Computed values

r2SCAN+rVV10 gives PbTaSe2 [P-6m2] a heat of formation of -0.77 eV/atom.
r²SCAN predicts that LiRu2Si [Fm-3m] has a heat of formation of -0.34 eV/atom.
r2SCAN+rVV10 gives Ta<sub>2</sub>O<sub>5</sub> [C2, no. 5] a heat of formation of -2.73 eV/atom. As measured, Ta2O5 (phase not stated) has a formation enthalpy of -2047 kJ/mol (298 K).
r²SCAN gives La<sub>3</sub>O<sub>2</sub>NSe [R3m, no. 160] a heat of formation of -2.83 eV/atom.
r2SCAN+rVV10 gives TiGeTe<sub>4</sub> [Cmc2<sub>1</sub>, no. 36] a heat of formation of -0.44 eV/atom.
r²SCAN gives VO<sub>2</sub>(OH) [Cc, no. 9] a heat of formation of -1.99 eV/atom.
GGA-PBEsol gives BaCa<sub>3</sub>Rh<sub>3</sub>H<sub>12</sub> [R-3m, no. 166] a heat of formation of -0.62 eV/atom.
r²SCAN predicts that Cs<sub>3</sub>VO(CO<sub>3</sub>)(O<sub>2</sub>)<sub>2</sub> [Cm, no. 8] has a heat of formation of -1.81 eV/atom.
r²SCAN predicts that Mg<sub>2</sub>Pd<sub>5</sub>Pb [P4/mmm, no. 123] has a heat of formation of -0.47 eV/atom.
r²SCAN predicts that CeRuSi<sub>3</sub> [I4mm, no. 107] has a heat of formation of -0.73 eV/atom.
r²SCAN predicts that ZnHfZrN<sub>3</sub> [R3m, no. 160] has a heat of formation of -1.36 eV/atom.
r2SCAN+rVV10 predicts that Li<sub>4</sub>ZnO<sub>3</sub> [I-4m2, no. 119] has a heat of formation of -1.89 eV/atom.
r2SCAN+rVV10 gives CuSe<sub>2</sub>Cl [P2<sub>1</sub>/c, no. 14] a heat of formation of -0.38 eV/atom.
r²SCAN gives Na<sub>2</sub>BeB<sub>2</sub>O<sub>5</sub> [C2, no. 5] a heat of formation of -2.50 eV/atom.
r²SCAN predicts that NH<sub>4</sub>La(SO<sub>4</sub>)<sub>2</sub> [P2<sub>1</sub>/m, no. 11] has a heat of formation of -1.67 eV/atom.
r2SCAN+rVV10 gives RbAuBr<sub>4</sub> [P2<sub>1</sub>/c, no. 14] a heat of formation of -0.85 eV/atom. When RbAuBr4 (P21/c) is measured, the formation enthalpy is -497.5 kJ/mol (isoperibol solution calorimetry).